First-principles data

Within r2SCAN meta-GGA, kotulskite (PdTe) [P63/mmc] (+0.5% biaxial strain in the (0001) plane) is found to have a V/N of 21.8 Å³ per atom. Measurements on unstrained PdTe (P63/mmc) find a volume of 21.17 Å³/atom (diffraction). SrCaLa4In2N2 [I4/mmm] (+3.6% uniaxial strain along [110]) was studied in r2SCAN+SOC, where its V/N equals 27.4 Å³ per atom. Within r2SCAN+D4, ordered InTe₀.₅Se₀.₅ [P6̄m2] is found to have a V/N of 33.0 Å³ per atom. Hg₂BC₂ [I4/mmm] was studied in HSE12, where its V/N equals 13.8 Å³ per atom. Within r2SCAN meta-GGA, SrCaPd₂O₆ [Amm2] is found to have a V/N of 11.7 Å³ per atom. Within r2SCAN+D3(BJ)-ATM, Zr2PdAl3 [R-3m] is found to have a V/N of 17.2 Å³ per atom. Within DFT (PBEsol), SrPdPt₂O₆ [Cmmm] ((100)-plane biaxial strain: +1.5%) is found to have a V/N of 12.4 Å³ per atom. In₃AlAs₂Sb₂ [P3m1] was studied in DFT (PBEsol), where its V/N equals 29.9 Å³ per atom.